Simulation summary

When SnBiSbTe$_{4}$ (R3m, #160) is calculated with DFT-LDA, the volume per atom is 31.8 A^3/atom.
When Pb$_{4}$SnS$_{3}$Te$_{2}$ (I4mm, #107) (+2% uniaxial strain along [110]) is calculated with DFT-LDA, the avg. transverse strain ε$_{T}$ is -0.159 %.
We ran r2SCAN meta-GGA on InGa$_{2}$YN$_{4}$ (P$\bar{4}$2m, #111) and found that its orientationally averaged effective hole mass (harmonic average) is 1.568 m₀.
When CuInPI (I2$_{1}$2$_{1}$2$_{1}$, #24) (+3% biaxial strain in the (100) plane) is calculated with DFT (PBEsol), the calculated band-gap energy is 0.22 eV.
When zinc blende InSb (+1.5% biaxial strain in the (001) plane) is calculated with PET-OMat-S (machine-learned potential), the frequency of the lowest Γ-point optical mode (negative values denote imaginary frequencies) is 156.4 cm^-1.
We ran DFT (PBE) on wurtzite CuCl (P63mc) and found that its frequency of the lowest Γ-point optical mode (negative values denote imaginary frequencies) is 25.53 cm^-1.
We ran vdW-DF-cx on 2H-ZnSe (+2% biaxial strain in the (0001) plane) and found that its strain energy per atom is 6.505 meV atom⁻¹ and its mean in-plane stress (negative in compression) is 2.233 GPa.
When AgNaBr$_{2}$ (R$\bar{3}$m, #166) (on the lattice of AgNaCl2) is calculated with HSE06@PBE, the calculated band-gap energy is 3.80 eV.
We ran DFT-LDA on SrCo$_{2}$P$_{2}$ (I4/mmm, #139) (-0.8% uniaxial strain along [001]) and found that its electronic density of states near the Fermi level (within about 0.2 eV) is 0.897 states/eV per atom, its DOS spin polarization near E$_{F}$ is 10.72 % and its maximum site-projected spin moment is 0.148 Bohr magnetons.
When ordered AlSe$_{0.75}$S$_{0.25}$ (P3m1, #156) is calculated with PBE+D3(BJ), the calculated density is 3.295 g/cm³, the average nearest-neighbour interatomic distance is 2.420 Å, the a is 3.687 Å and the average of the 4 shortest interatomic distances from the Al site is 2.456 Å.
When Sn$_{3}$GeSi$_{2}$N$_{8}$ (Pm, #6) (+3% biaxial strain in the (001) plane, other dimensions held) is calculated with DFT (PBEsol), the average electron effective mass is 0.21 m₀.
We ran DFT (PBEsol) on ScInAlN$_{3}$ (Cm, #8) (Cm order with 57% unlike pairs) (remark: doubtful: it includes the strain energy of another functional's geometry) and found that its total energy with respect to the Cc-ordered phase is 5.291 meV atom⁻¹.
When gamma-WO$_{3}$ (+1.6% uniaxial strain along [001]) is calculated with revTPSS (remark: doubtful: the cells may differ in a second way, such as a distortion that only some of them made, so their differences needn't come from the stated change), the calculated minimum vertical band gap is 1.073 eV. In the lab, unstrained WO3 (P21/c) shows a smallest direct gap of 3.5 eV (direct optical gap, photoelectrochemical).
When Li$_{2}$AlPTe (P4/mmm, #123) is calculated with PW91, the calculated band-gap energy is 0.00 eV.
We ran EAM (force field) on B2 W$_{0.5}$Mo$_{0.5}$ (at 6 GPa) and found that its volume per atom is 15.6 A^3/atom.
When NaCu$_{2}$ (P6/mmm, #191) is calculated with r2SCAN meta-GGA, the electronic density of states near the Fermi level (within about 0.2 eV) is 0.272 states/eV per atom.
When Li2TiTa (Pmm2) is calculated with DFT (PBEsol), the formation enthalpy is 0.34 eV atom⁻¹.
We ran DFT (PBE) on In$_{2}$GaAlO$_{6}$ (Cm, #8) (+1.6% uniaxial strain along [010]) and found that its volume per atom is 12.3 A^3/atom.
When BiGaO$_{3}$ (P6$_{3}$/mmc, #194) is calculated with vdW-DF2, the orientationally averaged effective hole mass (harmonic average) is 1.469 m₀, the G$_{H}$ is 36.88 GPa, the Young's modulus E in the Hill approximation is 100.1 GPa, the C$_{11}$ is 138.7 GPa and the C$_{12}$ is 94.41 GPa.
We ran r2SCAN meta-GGA on VWGe$_{4}$ (Pmc2$_{1}$, #26) and found that its calculated density is 9.435 g/cm³, its average nearest-neighbour interatomic distance is 2.570 Å, its a is 3.417 Å, its unit-cell edge length b is 8.547 Å, its c is 6.332 Å and its average of the 9 shortest interatomic distances from the W site is 2.683 Å.
When Li6Mg5Al (P3m1) is calculated with DFT (PBE), the volume per atom is 20.0 A^3/atom.
When YPtSb (F$\bar{4}$3m, #216) is calculated with DFT (PBEsol), the calculated minimum vertical band gap is 0.357 eV. Measurements on it find a band gap of 0.16 eV (high-temperature resistivity).
When Sr2HfFeO6 (Fm-3m) is calculated with DFT-LDA, the electronic density of states near the Fermi level (within about 0.2 eV) is 0.329 states/eV per atom, the DOS spin polarization near E$_{F}$ is -100 % and the maximum site-projected spin moment is 1.532 Bohr magnetons.
We ran DFT (PBEsol) on MnCo$_{6}$Pt (P4/mmm, #123) (remark: doubtful) and found that its net magnetic moment μ is 0.66 μB/atom.